2H-PbI2 in P-3m1 was studied in CHGNet 0.3.0+D3(BJ) (machine-learned potential) (remark: doubtful: it relaxed to a cell whose proportions differ from the given one's by over 8%; without LO-TO splitting), where its ω_max(Γ) equals 92 1/cm. In experiments on PbI2 (layered hexagonal, P-3m1), the highest zone-centre phonon is 94.1 cm⁻¹ (film, 300 K, Raman).
A sheet of r-BN in R3m (3 layers) was studied in TPSS (remark: doubtful), where its ionization potential (IP) equals 5.57 eV.
A neutral Ta-site vacancy (V_Ta) in TaZrS4 in P2/m, No. 10 (24-atom host supercell) was studied in PBE+D3(BJ), where its density of states within about 0.4 eV of the Fermi energy equals 0.233 states/eV per atom.
MgCd2In2SiO8 in Cm, No. 8 was studied in HSE06@PBE, where its computed bandgap equals 2.46 eV.
The (001) facet of InBi (indium monobismuthide) in P4/nmm, No. 129 (20.1 Å thick film) was studied in PBE, where its mean nearest-neighbor separation equals 3.127 angstrom, its height difference between the highest and lowest nuclei in the film equals 18.85 angstrom and its separation of the closest pair of atoms equals 3.077 angstrom.
Within AM05, L11 PtCu in R-3m is found to have a density of states within about 0.2 eV of the Fermi energy of 0.452 states/eV per atom and a Fermi velocity averaged over the Fermi surface of 7.096 10⁵ m/s.
Within PBE+D3(BJ), a two-dimensional structure of W5S6Se4 in Cm, No. 8 (1 layer thick) is found to have an E_vac − E_CBM of 3.56 eV.
Within vdW-DF-cx, Sb on the Te site (Sb_Te) (site 3 of 3) in La4S3Te3 in Cm, No. 8 (substituted fraction x = 1/9) is found to have a M_tot per cell of 1 μB and a highest spin magnetic moment among all atomic sites of 0.583 μB.